First-principles data

## tetragonal AlTlLi2Se4 in I-4
DFT (r2SCAN) results
r2SCAN gap without the coupling: 1.94 eV

## ZnCl2 in P21/c
DFT (r2SCAN) results
r2SCAN gap without the coupling: 4.66 eV

## BaNb3O7N in Cm
DFT (r2SCAN) results
r2SCAN gap without the coupling: 1.94 eV

## rhombohedral Bi2Pb3Se2S4 in R-3m
DFT (r2SCAN) results
r2SCAN gap without the coupling: 0.70 eV

## C14H10N2O in P-1
DFT (r2SCAN) results
r2SCAN gap without the coupling: 2.95 eV

## orthorhombic Ge4Te9 in Pca2_1
DFT (r2SCAN) results
r2SCAN gap without the coupling: 0.74 eV

## rhombohedral BaK2P2O7 in R32
DFT (r2SCAN) results
r2SCAN gap without the coupling: 5.17 eV

## trigonal Ba3Li2NaH9 in P-3m1
DFT (r2SCAN) results
r2SCAN gap without the coupling: 2.79 eV

## KTlCdCl6 in P312
DFT (r2SCAN) results
r2SCAN gap without the coupling: 2.82 eV

## C10H12CdN2O8S2 in P21/c
DFT (r2SCAN) results
r2SCAN gap without the coupling: 4.25 eV

## orthorhombic TlPO2F2 in Cmcm
DFT (r2SCAN) results
r2SCAN gap without the coupling: 4.51 eV

## monoclinic BiAc2LiO6 in P2_1/c
DFT (r2SCAN) results
r2SCAN gap without the coupling: 2.68 eV

## rhombohedral TlLi2SbCl6 in R-3
DFT (r2SCAN) results
r2SCAN gap without the coupling: 3.11 eV

## monoclinic Al2O3 in P2_1/m
DFT (r2SCAN) results
r2SCAN gap without the coupling: 4.64 eV
lab value: Al2O3 (α (sapphire), R-3c): band gap = 8.8 eV

## rhombohedral Nb2SnO6 in R3m
DFT (r2SCAN) results
r2SCAN gap without the coupling: 2.44 eV
lab value: Nb2SnO6 (C2/c): band gap = 2.4 eV

## monoclinic ZnTlCsBr4 in P2_1/m
DFT (r2SCAN) results
r2SCAN gap without the coupling: 4.00 eV

## monoclinic Na3B3O8H4 in Cc
DFT (r2SCAN) results
r2SCAN gap without the coupling: 5.48 eV

## SrMgAsF in P4/nmm
DFT (r2SCAN) results
r2SCAN gap without the coupling: 1.94 eV

## trigonal PbNaFrF6 in P312
DFT (r2SCAN) results
r2SCAN gap without the coupling: 4.35 eV

## monoclinic SrLiBO3 in P2_1/c
DFT (r2SCAN) results
r2SCAN gap without the coupling: 5.16 eV
lab value: SrLiBO3 (P21/c): optical gap = 5.81 eV (powder, Gd-doped phosphor study, sol-gel, diffuse reflectance)

## La2Bi2Ti3O12 in Fmm2
DFT (r2SCAN) results
r2SCAN gap without the coupling: 2.54 eV

## MgZnSe2 in P3m1
DFT (r2SCAN) results
r2SCAN gap without the coupling: 1.95 eV

## tetragonal SrCsBr2Cl in P4/mmm
DFT (r2SCAN) results
r2SCAN gap without the coupling: 5.16 eV

## monoclinic Cs6Br3ClF2 in C2/m
DFT (r2SCAN) results
r2SCAN gap without the coupling: 5.02 eV

## rhombohedral La2S3O12 in R-3c
DFT (r2SCAN) results
r2SCAN gap without the coupling: 5.49 eV

## trigonal V2AlAcO8 in P-3m1
DFT (r2SCAN) results
r2SCAN gap without the coupling: 3.62 eV

## rhombohedral ordered Cs0.5Na0.5BH4 in R-3m
DFT (r2SCAN) results
r2SCAN gap without the coupling: 5.97 eV

## CoScO3 in Pnma
DFT (r2SCAN) results
r2SCAN gap without the coupling: 1.27 eV

## tetragonal ordered Cd0.5Zn0.5SiP2 in I-4
DFT (r2SCAN) results
r2SCAN gap without the coupling: 1.71 eV

## trigonal Ca6N3HI2 in P-3m1
DFT (r2SCAN) results
r2SCAN gap without the coupling: 2.60 eV

## C12H11ClN4O in P-1
DFT (r2SCAN) results
r2SCAN gap without the coupling: 2.83 eV

## monoclinic RuSrO3 in C2/m
DFT (r2SCAN) results
r2SCAN gap without the coupling: 0.81 eV
lab value: RuSrO3 (Pnma): band gap = 0 eV (a metal, no gap)